| crystal | space group | case | lab value | functional | remark | result |
|---|---|---|---|---|---|---|
| BaIn₄Ge₂Si | P4/mmm, No. 123 | - | - | DFT (PBEsol) | without LO-TO splitting | highest-frequency Γ mode without LO–TO splitting 221 cm⁻¹ |
| magnesium silver tin sulfide MgAg₂SnS₄ | P4̄2m, No. 111 | - | - | r2SCAN+D3(BJ) | - | volume 23.4 Å3/atom |
| B4 zinc(II) oxide | - | - | volume 11.90 Å³/atom (293 K, diffraction) | MACE-MPA-0 (machine-learned potential) | - | volume 12.4 Å3/atom |
| ScAlTa2O8 | Imm2 | - | - | CAM-B3LYP | - | theoretical smallest valence-to-conduction band gap at the same k-point 7.587 eV |
| niobium silicide NbSi | Fm3̄m, No. 225 | - | - | HSE06 hybrid DFT | doubtful: it includes the strain energy of another functional's geometry | formation energy per atom -0.27 eV per atom |
| PbZn₃TeSeS₂ | Pm, No. 6 | - | - | HSE06 hybrid DFT | - | maximum zone-centre vibrational frequency of the computational cell 304.4 cm⁻¹; ΔE_mix vs. Pm PbZn₃TeSe₃ and Pm PbZn₃TeS₃ 14.28 meV per atom |
| ordered Ga₀.₂₅Al₀.₇₅Sb₀.₂₅As₀.₇₅ | R3m, No. 160 | ε = -3.6% along [11̄00], all other strain components zero | - | r2SCAN meta-GGA | - | lowest ω_opt(Γ) (< 0 if imaginary) 45.69 cm⁻¹ |
| CsCl-type RhIn | - | (001) in-plane biaxial strain of -1% | - | HSE03 | without LO-TO splitting | highest-frequency Γ mode without LO–TO splitting 175 cm⁻¹ |
| ordered MgZr₀.₅Ti₀.₅O₃ | C2/m, No. 12 | - | - | DFT (PBEsol) | - | transverse elastic wave velocity in the polycrystal 4.521 km/s; Debye temperature Θ_D from the average sound velocity 677.7 K |
| KAs₄O₆Br | P6/mmm, No. 191 | - | volume 17.91 Å³/atom (diffraction) | r2SCAN meta-GGA | - | volume 18.1 Å3/atom |
| tetragonal stannous oxide | - | ε = -3% along [110], all other strain components zero | - | DFT-LDA | - | D(E) averaged from about 0.2 eV below to about 0.2 eV above E_F 0.062 states/eV per atom |
| Pb2SnSSe2 | Imm2 | - | - | mBEEF | - | volume 28.3 Å3/atom |
| Zr₃C₂Si | P6₃/mmc, No. 194 | - | - | HSE06 hybrid DFT | - | formation energy per atom -0.96 eV per atom |
| magnesium molybdate | I4₁/amd, No. 141 | - | MgMoO4 (C2/m): band gap 4.97 eV (single crystal, optical absorption edge) | HSE06 hybrid DFT | - | theoretical smallest valence-to-conduction band gap at the same k-point 5.165 eV; orientationally averaged effective hole mass (harmonic average) 3.968 m_e |
| Ca₂TaNO₃ | Cmcm, No. 63 | using the Sr₂TaNO₃ cell parameters | - | SevenNet-0 (machine-learned potential) | without LO-TO splitting | highest-frequency Γ mode without LO–TO splitting 854 cm⁻¹ |
| AlGe₂Sb | I4̄2d, No. 122 | - | - | DFT (PBEsol) | doubtful: the gap is so narrow that the bands may be inverted | electron effective mass m* 0.13 m_e |